DFT results

With r²SCAN+rVV10, we obtain for AuRhBa₂ [No. 194] a volume of 38 Å³/atom.
With HSE06 hybrid DFT, we obtain for Ce2ZrO6 [P-3m1] a calculated band gap of 3.4 eV.
With r2SCAN meta-GGA, we obtain for HfS2 [P-3m1] a volume of 24 Å³/atom.
With r2SCAN meta-GGA, we obtain for Sc3Fe7B2 [P63/mmc] a shear modulus of 89 GPa and a Young's modulus of 222 GPa.
With r2SCAN meta-GGA, we obtain for AlFeO₃ [No. 148] an energy of formation of -2.4 eV/atom.
Calculations on Mo₂MgO₄ [No. 216] (temperature: 300) with Boltzmann equation in r²SCAN yield a mean lattice thermal conductivity at 300 K by the Boltzmann equation in r2SCAN of 11.12 W/(m K), a lattice thermal conductivity in its worst direction at 300 K by the Boltzmann equation in r2SCAN of 11.12 W/(m K), a ratio of the best direction's lattice thermal conductivity to the worst's at 300 K by the Boltzmann equation in r2SCAN of 1.00, a mean width of the phonons, as a share of their frequency, at 300 K by the Boltzmann equation in r2SCAN of 1.15 % and a share of the lattice thermal conductivity that is tunnelling between modes at 300 K by the Boltzmann equation in r2SCAN of 2.60 %.
Calculations on Ir₃La₃Si₂ [No. 62] with r2SCAN meta-GGA yield a volume of 22 Å³/atom.
Calculations on InPdLi₂ [No. 216] with GGA-PBEsol yield a net moment of 0.0 μB/atom.
Calculations on Sn₃BaS₄ [No. 14] with r²SCAN+rVV10 yield a shear modulus of 18 GPa and a Young's modulus of 47 GPa.
Calculations on Y₂Sr₃Ge₃O₁₂ [No. 230] with r2SCAN meta-GGA yield an energy of formation of -2.9 eV/atom.
Calculations on CaHfB₂O₆ [No. 148] with r2SCAN meta-GGA yield a calculated Kane energy of the transition across the least direct gap of 0.24 eV.
With phonons alone in r²SCAN, at 300 K, we obtain for CdPd₃Sr₃ [No. 63] a mean free path of electrons at 300 K in r2SCAN, with any correction for spin-orbit coupling of 12.4 nm and a phonon-limited resistivity at 300 K in r2SCAN, with any correction for spin-orbit coupling of 22.27 μΩ cm.
With r²SCAN+U, we obtain for VCrO₄ [No. 12] a largest atomic moment of 2.32 μB, a magnetisation of 0.51 T and a lead of parallel spins over the best other order of 1 meV per magnetic atom. Measurements on VCrO4 (Cmcm) find an ordered moment of 2.1 μB (powder, for Cr, 4.2 K, low-resolution neutron diffraction).
Calculations on Nb₃In₂Se₄S₂ [No. 187] with r²SCAN+rVV10, from the Fermi surface yield a mean plasma frequency of 2.00 eV.
With Boltzmann equation in r²SCAN, we obtain for cubic WNa₂O₄ a share of the lattice thermal conductivity that is tunnelling between modes in r2SCAN at 300 K of 12.63 %, a ratio of the best direction's lattice thermal conductivity to the worst's at 300 K by the Boltzmann equation in r2SCAN of 1.00, a lattice thermal conductivity in its worst direction at 300 K by the Boltzmann equation in r2SCAN of 2.43 W/(m K), a mean width of the phonons, as a share of their frequency, in r2SCAN at 300 K of 3.0 % and a mean lattice thermal conductivity at 300 K by the Boltzmann equation in r2SCAN of 2.43 W/(m K).
Calculations on the (111) facet of InNiTm₄ [No. 216] (non-spin-polarized) with r2SCAN meta-GGA yield a surface energy of 1.1 J/m2.